DFT results

* TaRuRhAl [P4mm]: PET-OMat-S (machine-learned potential) GH 71.72 GPa, VRH Young's modulus 193.2 GPa, elastic stiffness coefficient c11 285.6 GPa, elastic stiffness coefficient c12 148.7 GPa, elastic stiffness coefficient c13 188.8 GPa, elastic stiffness coefficient c33 266.3 GPa
* rock-salt CdS [Fm-3m]: PBEsol GH 38.33 GPa, VRH Young's modulus 99.87 GPa, energy relative to wurtzite 84.77 meV atom⁻¹, ν (Hill average) 0.303, isotropic aggregate VP 4.723 km s⁻¹, vt (polycrystal) 2.512 km s⁻¹ [experiment: CdS (hexagonal, P63mc): shear modulus 15 GPa (293 K, polycrystal average from single-crystal data), Young's modulus 42 GPa (polycrystal, 293 K), Poisson's ratio 0.38 (polycrystal, 293 K); CdS (hexagonal, point group 6mm, P63mc): longitudinal speed of sound 4500 m/s (single crystal, extensional mode), transverse speed of sound 1800 m/s (single crystal, shear mode)]
* K2SrC2O6 [R-3m]: PBEsol GH 20.15 GPa, VRH Young's modulus 52.84 GPa, elastic stiffness coefficient c11 99.86 GPa, elastic stiffness coefficient c12 36.15 GPa, elastic stiffness coefficient c13 29.20 GPa
* PdTi [P4/mmm]: SevenNet-0 (machine-learned potential) GH 18.15 GPa, VRH Young's modulus 52.32 GPa, elastic stiffness coefficient c11 144.9 GPa, elastic stiffness coefficient c12 138.3 GPa, elastic stiffness coefficient c13 143.1 GPa, elastic stiffness coefficient c33 245.1 GPa
* Ba2AlGaSi2H2 [Cm]: PET-OMAD-S (machine-learned potential) GH 36.55 GPa, VRH Young's modulus 87.81 GPa, highest zone-center phonon frequency of the computed cell 1238 1/cm, mixing energy relative to BaGaSiH and BaAlSiH in the P3m1 structure 0.408 meV atom⁻¹, ν (Hill average) 0.201, isotropic aggregate VP 4.701 km s⁻¹
* rock-salt AgCl [Fm-3m], at 2 GPa: PET-OMAD-S (machine-learned potential) GH 8.25 GPa, VRH Young's modulus 23.74 GPa, elastic stiffness coefficient c11 94.84 GPa, elastic stiffness coefficient c12 49.21 GPa, elastic stiffness coefficient c44 3.49 GPa, ν (Hill average) 0.439 [experiment: AgCl (Fm-3m) at ambient pressure: shear modulus 7.1 GPa, Young's modulus 20 GPa, C11 60.1 GPa (single crystal, 293 K, ultrasonic), C12 36.1 GPa (single crystal); AgCl (NaCl structure, Fm-3m) at ambient pressure: C44 6.25 GPa (single crystal, 298 K); AgCl (cerargyrite, Fm-3m) at ambient pressure: Poisson's ratio 0.41]
* galena (PbS) [Fm-3m]: PBEsol GH 33.00 GPa, VRH Young's modulus 83.66 GPa, elastic stiffness coefficient c11 148.6 GPa, elastic stiffness coefficient c12 15.69 GPa, elastic stiffness coefficient c44 19.79 GPa, ν (Hill average) 0.268 [experiment: shear modulus 31.9 GPa (galena, 298 K, isotropic average), Young's modulus 70.2 GPa (rock salt, ultrasonic sound velocity), C11 126 GPa (cubic, single crystal, 298 K), C12 28.9 GPa (galena, 298 K), C44 24.8 GPa (cubic), Poisson's ratio 0.28 (galena, isotropic mean value for mineral)]
* rock-salt SrO [Fm-3m]: LDA GH 64.23 GPa, VRH Young's modulus 160.1 GPa, elastic stiffness coefficient c11 210.2 GPa, elastic stiffness coefficient c12 52.37 GPa, elastic stiffness coefficient c44 55.96 GPa, ν (Hill average) 0.246 [experiment: shear modulus 58.1 GPa (298 K), Young's modulus 142.3 GPa (300 K, Hill average of single-crystal elastic constants), C11 175.47 GPa (rock salt, 298 K), C12 43.5 GPa (cubic, single crystal, 300 K), C44 59 GPa (cubic, single crystal, 300 K), Poisson's ratio 0.235 (isotropic average of measured elastic constants)]
* diamond (C), at 3 GPa: PET-OMAD-S (machine-learned potential) GH 476.1 GPa, VRH Young's modulus 1047 GPa, elastic stiffness coefficient c11 975.9 GPa, elastic stiffness coefficient c12 166.2 GPa, elastic stiffness coefficient c44 530.6 GPa, ν (Hill average) 0.100 [experiment: C (diamond, Fd-3m) at ambient pressure: shear modulus 535 GPa (isotropic average), Young's modulus 1141 GPa, C11 1076 GPa (single crystal, 293 K, ultrasonic), C12 125 GPa (single crystal, 298 K, adiabatic), C44 576 GPa (300 K), Poisson's ratio 0.068 (isotropic-solid value)]
* CdInAlO4 [R3m]: PET-OMat-S (machine-learned potential) GH 43.33 GPa, VRH Young's modulus 118.2 GPa, elastic stiffness coefficient c11 196.3 GPa, elastic stiffness coefficient c12 104.3 GPa, elastic stiffness coefficient c13 114.0 GPa, elastic stiffness coefficient c33 264.7 GPa
* cubic InP [F-43m], at 6 GPa: PET-OMAD-S (machine-learned potential) GH 29.07 GPa, VRH Young's modulus 78.87 GPa, elastic stiffness coefficient c11 114.7 GPa, elastic stiffness coefficient c12 80.00 GPa, elastic stiffness coefficient c44 41.07 GPa, ν (Hill average) 0.356 [experiment: InP (F-43m) at ambient pressure: shear modulus 33 GPa, C11 102.2 GPa (single crystal, 298 K), C44 46 GPa (single crystal, 298 K), Poisson's ratio 0.36; InP (cubic ZnS structure, F-43m) at ambient pressure: C12 57.6 GPa; InP (zincblende, F-43m) at ambient pressure: Young's modulus 92 GPa (single crystal, 300 K, any direction within (111) plane, derived from measured elastic constants, ultrasound velocity)]
* BaMg2BiAs [C2/m]: PBEsol GH 27.84 GPa, VRH Young's modulus 68.15 GPa, highest zone-center phonon frequency of the computed cell 274.0 1/cm, mixing energy relative to BaMg2Bi2 and BaMg2As2 in the P-3m1 structure 23.14 meV atom⁻¹, ν (Hill average) 0.224, isotropic aggregate VP 3.859 km s⁻¹
* SrLa [P4/mmm]: PET-OMAD-S (machine-learned potential) GH 7.58 GPa, VRH Young's modulus 19.98 GPa, highest zone-center phonon frequency of the computed cell 128.7 1/cm, ν (Hill average) 0.318, isotropic aggregate VP 2.496 km s⁻¹, vt (polycrystal) 1.291 km s⁻¹
* BaCl2 [Fm-3m], on the lattice of SrCl2: PET-OMAD-S+D3(BJ) (machine-learned potential) GH 8.26 GPa, VRH Young's modulus 23.77 GPa, elastic stiffness coefficient c11 85.10 GPa, elastic stiffness coefficient c12 54.56 GPa, elastic stiffness coefficient c44 5.33 GPa, ν (Hill average) 0.439
* NbCu2Al [Fm-3m]: PET-OMAD-S (machine-learned potential) GH 28.70 GPa, VRH Young's modulus 80.84 GPa, elastic stiffness coefficient c11 157.2 GPa, elastic stiffness coefficient c12 141.8 GPa, elastic stiffness coefficient c44 63.36 GPa, ν (Hill average) 0.408
* HfSn3O8 [Immm]: PET-OMAD-S (machine-learned potential) GH 68.33 GPa, VRH Young's modulus 183.2 GPa, highest zone-center phonon frequency of the computed cell 750.2 1/cm, mixing energy relative to SnO2 and HfO2 in the P42/mnm structure 15.13 meV atom⁻¹, ν (Hill average) 0.340, isotropic aggregate VP 6.141 km s⁻¹